{"formula": "demicheleite-(Cl) (BiSCl)", "sg": "Pnma", "xc": "r2SCAN+D3(BJ)", "ΔHf [eV atom⁻¹]": -0.84, "experimental value": "formation enthalpy = -207.5 kJ/mol (powder, 298 K, decomposition pressure measurements)"}
{"formula": "monoclinic Ta2Pd4AgHg2", "sg": "C2/m, #12", "xc": "PET-OMAD-S (machine-learned potential)", "ΔHf [eV atom⁻¹]": -0.17}
{"formula": "SrEuCa12", "sg": "R-3", "xc": "MACE-MPA-0 (machine-learned potential)", "ΔHf [eV atom⁻¹]": 0.01}
{"formula": "tetragonal WCo2Al", "sg": "P4/mmm, #123", "xc": "HSE06", "remark": "doubtful: it includes the strain energy of another functional's geometry", "ΔHf [eV atom⁻¹]": 0.00}
{"formula": "tetragonal TaTiSi", "sg": "P4/mbm, #127", "xc": "MACE-MPA-0 (machine-learned potential)", "ΔHf [eV atom⁻¹]": -0.63}
{"formula": "tetragonal Mg2AgInSe4", "sg": "I-42m, #121", "xc": "r2SCAN", "ΔHf [eV atom⁻¹]": -1.00}
{"formula": "Fe2IrRh6", "sg": "C2/m", "xc": "PBEsol", "ΔHf [eV atom⁻¹]": -0.01}
{"formula": "monoclinic Ta6WC7", "sg": "C2/m, #12", "xc": "SevenNet-0 (machine-learned potential)", "ΔHf [eV atom⁻¹]": -0.51}
{"formula": "monoclinic Ca2Zr3O8", "sg": "C2/m, #12", "xc": "SevenNet-l3i5 (machine-learned potential)", "ΔHf [eV atom⁻¹]": -3.24}
{"formula": "tetragonal CoPt2Rh12", "sg": "I4/m, #87", "xc": "HSE06", "ΔHf [eV atom⁻¹]": -0.06}
{"formula": "trigonal CsMnVCl6", "sg": "P312, #149", "xc": "MACE-MPA-0 (machine-learned potential)", "ΔHf [eV atom⁻¹]": -1.54}
{"formula": "hexagonal TaVGe", "sg": "P-62m, #189", "xc": "BLYP", "remark": "doubtful: it includes the strain energy of another functional's geometry", "ΔHf [eV atom⁻¹]": -0.13}
{"formula": "rhombohedral ordered InGa0.5Al0.5O3", "sg": "R-3, #148", "xc": "r2SCAN", "ΔHf [eV atom⁻¹]": -2.21}
{"formula": "rhombohedral Zn3Al4Ga", "sg": "R-3m, #166", "xc": "r2SCAN+D3(BJ)", "remark": "doubtful: it includes the strain energy of another functional's geometry", "ΔHf [eV atom⁻¹]": 0.05}
{"formula": "rhombohedral BaZn2Al", "sg": "R3m, #160", "xc": "r2SCAN", "ΔHf [eV atom⁻¹]": -0.21}
{"formula": "Y2ScN3", "sg": "P-3m1", "xc": "LDA", "remark": "doubtful: it includes the strain energy of another functional's geometry", "ΔHf [eV atom⁻¹]": -2.12}